When L12 PtPd₃ [Pm3̄m] is calculated with EAM (force field), the ΘD (elastic) is 279.3 K.

We ran PET-OMAD-S (machine-learned potential) on ordered Si₀.₅Sn₀.₃₇₅Ge₀.₁₂₅ [Pm3̄m] and found that its ΘD (elastic) is 281.8 K.

We ran MACE-MPA-0 (machine-learned potential) on AlCsSO [Imma] and found that its ΘD (elastic) is 308.9 K.

We ran PET-MAD-S 1.6+D3(BJ) (machine-learned potential) on Rb₂MgCaF₆ [Fm3̄m] and found that its ΘD (elastic) is 407.9 K.

We ran PET-OMAD-S+D3(BJ) (machine-learned potential) on ZrHf₂S₄Te₂ [C2/m] and found that its ΘD (elastic) is 240.2 K.

When SrSi₂ [P3̄m1] is calculated with DFT-PBEsol, the ΘD (elastic) is 369.6 K. Experimentally, SrSi2 (P4332) has a Debye temperature of 380 K (polycrystal, from elastic constants, quoted from Hashimoto et al.).

We ran DFT-r2SCAN on NaLiSrGeS4 [I-4] and found that its ΘD (elastic) is 299.3 K.

When ordered ScSbSe₁.₅Te₁.₅ [Pm] is calculated with SevenNet-0 (machine-learned potential), the ΘD (elastic) is 114.1 K.

We ran DFT (LDA) on ordered YSc₀.₅In₀.₅N₂ [R3̄m] and found that its ΘD (elastic) is 598.2 K.

We ran DFT-PBEsol on FeTa₃ [Fm3̄m] and found that its ΘD (elastic) is 293.0 K.

When CaCdMgO₃ [C2/m] is calculated with SevenNet-0 (machine-learned potential), the ΘD (elastic) is 387.4 K.

When Zn4Te3Se [Amm2] is calculated with Stillinger-Weber (force field), the ΘD (elastic) is 240.7 K.